We ran r2SCAN+rVV10 on Al2N4Sn3 (Pm) and found that its average volume per atom is 15 A^3/atom. We ran r2SCAN on O4RuZr (P21212) and found that its theoretical bandgap energy is 0.0 eV. When FeMnO8P2 (Pmc21) is calculated with r2SCAN+U, the incompressibility is 59 GPa. We ran r2SCAN+rVV10 on S5TaTi2 (P3m1) and found that its enthalpy of formation is -1.5 eV atom⁻¹. When K3SmSb2 (Ibam) is calculated with HSE06 (remark: 4f levels left out), the theoretical direct band gap is 1.81 eV and the theoretical E_g (with SOC) is 1.71 eV. We ran r2SCAN on As3GeY2 (P-3m1) and found that its incompressibility is 72 GPa. When Se4TeTi2V (P-1) is calculated with r2SCAN+rVV10, the average volume per atom is 21 A^3/atom. When F14Na5V3 (P4/mnc) is calculated with r2SCAN+U (remark: the magnetic order is undecided), the net spin moment is 0.0 μB/atom. In the lab, F14Na5V3 (chiolite type) shows a saturation moment per atom of 0.0882 μB. We ran r2SCAN+rVV10 on IrS3Sc (R-3) and found that its ρ is 5.69 g cm⁻³, its E_compound − E_competing phases is 62 meV atom⁻¹ and its cohesive energy is 5.51 eV atom⁻¹. When Ga2S4Zn (R3m) is calculated with r2SCAN, the enthalpy of formation is -0.7 eV atom⁻¹. When Cd2Sc2O5 (Pbam) is calculated with r2SCAN+rVV10, the average volume per atom is 12 A^3/atom. We ran HSE06 on ordered Mg0.25Zn0.75S (R3c) and found that its theoretical bandgap energy is 2.5 eV. As measured, Mg0.25Zn0.75S (alloy, P63mc) has a band gap of 3.95 eV (film, 300 K, optical transmission). When Al2N4SiZn (Imma) is calculated with r2SCAN, the average volume per atom is 11 A^3/atom. We ran r2SCAN+rVV10 on Bi2Ge2Se5 (P-3m1) and found that its modulus of rigidity (G) is 20 GPa and its Young's modulus of elasticity is 49 GPa. When O6Re2Ru (P42/mnm) is calculated with r2SCAN, the modulus of rigidity (G) is 120 GPa and the Young's modulus of elasticity is 318 GPa. We ran r2SCAN+U on O6OsTi2 (Pmn21) and found that its maximum on-site magnetic moment is 0.80 Bohr magnetons, its μ_0M is 0.00 T and its min(E_non-FM) − E_FM is -32 meV per magnetic atom. We ran r2SCAN on AlFeNiTi (F-43m) and found that its enthalpy of formation is -0.5 eV atom⁻¹. When Al2FeTe6Zn (P2) is calculated with r2SCAN+rVV10, the maximum on-site magnetic moment is 3.15 Bohr magnetons, the μ_0M is 0.00 T, the magnitude of the spin polarization at the Fermi level is 8 % and the min(E_non-FM) − E_FM is -28 meV per magnetic atom. When CaCdTe2 (P-421m) is calculated with r2SCAN, the average volume per atom is 32 A^3/atom. When Fe3VS4 (P63mc) is calculated with r2SCAN+rVV10, the ρ is 4.88 g cm⁻³, the E_compound − E_competing phases is 10 meV atom⁻¹ and the cohesive energy is 4.73 eV atom⁻¹. We ran r2SCAN, by a search for non-collinear orders on mullite-type Bi2Fe4O9 and found that its total magnetization from a noncollinear calculation is 0.00 μB per formula unit. We ran r2SCAN+U with spin-orbit coupling on LiMnF3 (R3c) and found that its magnetic canting angle θ is 0.19 deg and its weak ferromagnetic moment per magnetic atom is 0.017 Bohr magnetons. When the (105) facet of TcW4 (P42/mmc) is calculated with r2SCAN, the surface energy γ is 3.7 J m⁻². We ran r2SCAN+rVV10 on NaO6PSc2 (P-1) (spin-unpolarized) and found that its enthalpy of formation is -3.2 eV atom⁻¹. When CO8Se2Zr6 (P-3m1) is calculated with r2SCAN+rVV10, the ρ is 6.08 g cm⁻³, the E_compound − E_competing phases is 104 meV atom⁻¹ and the cohesive energy is 7.21 eV atom⁻¹. When As2CdRbTi (Pnma) is calculated with r2SCAN, the average volume per atom is 26 A^3/atom. We ran r2SCAN on FeSiN2 (Pna21) and found that its maximal altermagnetic spin-splitting energy is 0.04 eV, its average AM spin splitting is 0.008 eV and its altermagnetic (AM) stabilisation energy ΔE = min(E_non-AM) − min(E_AM) is 29.0 meV per magnetic atom. When the (111) surface of δ-TiH2 (Fm-3m) is calculated with r2SCAN, the surface energy γ is 1.4 J m⁻². We ran r2SCAN+U+rVV10 on F7FeRe (Fmmm) and found that its net spin moment is 0.0 μB/atom. We ran r2SCAN+rVV10 on Mo2Se5 (P3) and found that its average volume per atom is 22 A^3/atom. When Al2F8O2 (P-1) is calculated with r2SCAN+rVV10, the theoretical bandgap energy is 1.5 eV. When Be36C28Mg2Ta8V (P4/mmm) is calculated with r2SCAN, the average volume per atom is 8 A^3/atom.